Relaxed structures from a DFT study of interstitial H in Nb2O5 (C2/c)

They can include metastable forms and reference structures, such as a clean host or a free molecule. Learned potentials proposed many of the starting structures, and made any amorphous part.

A periodic cell (HNb20O50, charge -1), relaxed in HSE06 with forces of up to 0.11 eV/Å left:
71
Lattice="6.3972 -7.3394 0.0298 -7.8231 -2.4465 5.3619 -4.9713 -7.3394 -5.4214" pbc="T T T"
Nb -0.736 -13.512 -4.089
Nb -3.508 -11.037 -4.069
O -5.326 -6.779 -4.097
Nb -3.511 -6.187 -4.078
H 1.421 -11.399 -3.592
O -1.727 -15.023 -3.384
O -1.745 -10.125 -3.413
O 2.039 -11.839 -2.992
O -4.221 -9.513 -2.857
O -0.754 -12.493 -2.617
O -7.117 -10.052 -2.619
O -0.764 -7.596 -2.631
O -3.266 -6.95 -2.067
O -3.248 -11.909 -2.042
O 3.213 -9.433 -2.01
O -6.04 -12.794 -1.393
Nb -1.438 -10.984 -1.397
O 0.312 -10.35 -1.356
Nb -7.822 -8.527 -1.416
Nb -4.222 -8.531 -1.371
O -6.034 -7.907 -1.374
Nb -1.446 -6.071 -1.399
O 0.359 -5.455 -1.383
Nb -4.246 -13.413 -1.35
Nb 2.152 -6.083 -1.338
Nb 2.175 -10.881 -1.197
O -8.854 -11.908 -0.75
O -2.433 -14.351 -0.708
O -2.471 -9.434 -0.714
O 3.972 -7.001 -0.676
O -2.401 -4.557 -0.7
O -4.929 -14.953 -0.16
O -4.947 -10.049 -0.161
O -4.926 -5.151 -0.156
O 1.469 -7.595 -0.127
O 1.457 -2.727 -0.137
O -7.83 -14.405 0.091
O -1.458 -11.979 0.096
O -7.86 -9.54 0.065
O -1.462 -7.087 0.078
O -1.436 -2.179 0.106
O -3.931 -12.572 0.641
O -10.364 -10.14 0.601
O -3.958 -7.667 0.648
O 2.462 -5.231 0.671
O -3.922 -2.747 0.704
O -6.743 -11.703 1.318
Nb -8.527 -11.056 1.261
Nb -4.933 -11.022 1.331
O -0.355 -9.238 1.333
Nb -2.153 -8.592 1.29
O -6.756 -6.795 1.288
Nb -4.97 -6.157 1.321
Nb -8.559 -6.14 1.272
O -0.343 -4.335 1.347
Nb -2.135 -3.721 1.33
Nb 1.414 -8.562 1.38
O -3.145 -10.112 1.972
O -9.602 -7.655 1.964
O -3.156 -5.224 1.985
O -5.649 -9.533 2.544
O -5.652 -4.64 2.529
O 0.753 -7.081 2.571
O -2.17 -7.592 2.777
O -8.546 -5.153 2.755
O -4.666 -7.009 3.341
O -4.658 -2.122 3.343
Nb -2.855 -10.982 4.017
O -1.054 -10.35 4.022
Nb -2.865 -6.102 4.001
Nb -5.653 -3.64 4.008

A periodic cell (HNb20O50, charge -1), relaxed in DD-RSH-CAM with forces of up to 0.13 eV/Å left:
71
Lattice="6.3972 -7.3394 0.0298 -7.8231 -2.4465 5.3619 -4.9713 -7.3394 -5.4214" pbc="T T T"
Nb -0.731 -13.495 -4.091
Nb -3.521 -11.048 -4.057
O -5.323 -6.748 -4.101
Nb -3.506 -6.161 -4.087
H 1.408 -11.427 -3.547
O -1.702 -15.008 -3.391
O -1.728 -10.114 -3.409
O 2.047 -11.851 -2.973
O -4.21 -9.516 -2.838
O -0.8 -7.576 -2.675
O -0.76 -12.492 -2.631
O -7.125 -10.051 -2.638
O -3.247 -11.897 -2.076
O -3.288 -6.964 -2.068
O 3.2 -9.451 -2.019
Nb -4.255 -13.381 -1.353
O -5.976 -12.811 -1.406
Nb -1.429 -10.973 -1.404
O 0.304 -10.375 -1.353
Nb -7.838 -8.529 -1.41
Nb -4.222 -8.52 -1.378
O -6.028 -7.939 -1.384
Nb -1.439 -6.093 -1.416
O 0.354 -5.493 -1.38
Nb 2.159 -6.101 -1.335
Nb 2.21 -10.877 -1.194
O -2.418 -14.373 -0.697
O -8.887 -11.847 -0.685
O -2.468 -9.447 -0.724
O 3.976 -7.013 -0.685
O -2.41 -4.589 -0.72
O -4.919 -14.943 -0.151
O -4.928 -10.035 -0.126
O 1.484 -7.6 -0.102
O -4.926 -5.146 -0.137
O 1.464 -2.717 -0.1
O -1.473 -7.1 0.049
O -7.864 -14.408 0.097
O -1.486 -11.988 0.071
O -7.851 -9.533 0.053
O -1.468 -2.198 0.072
O -3.951 -12.553 0.639
O -10.367 -10.107 0.611
O -3.955 -7.653 0.645
O 2.437 -5.232 0.666
O -3.932 -2.748 0.711
Nb -8.534 -11.071 1.237
O -6.739 -11.68 1.318
Nb -4.934 -11.017 1.337
O -0.358 -9.206 1.328
Nb -2.161 -8.593 1.276
O -6.757 -6.752 1.293
Nb -8.552 -6.128 1.259
Nb -4.961 -6.14 1.324
O -0.349 -4.3 1.33
Nb -2.157 -3.699 1.32
Nb 1.409 -8.543 1.403
O -3.152 -10.115 1.983
O -9.599 -7.633 1.957
O -3.152 -5.219 1.987
O -5.646 -9.56 2.559
O 0.777 -7.087 2.584
O -5.618 -4.654 2.561
O -2.154 -7.611 2.75
O -8.561 -5.139 2.728
O -4.706 -7.05 3.34
O -4.643 -2.123 3.351
Nb -2.833 -10.974 4.006
Nb -2.879 -6.158 3.975
Nb -5.609 -3.665 4.042
O -7.444 -3.054 4.019
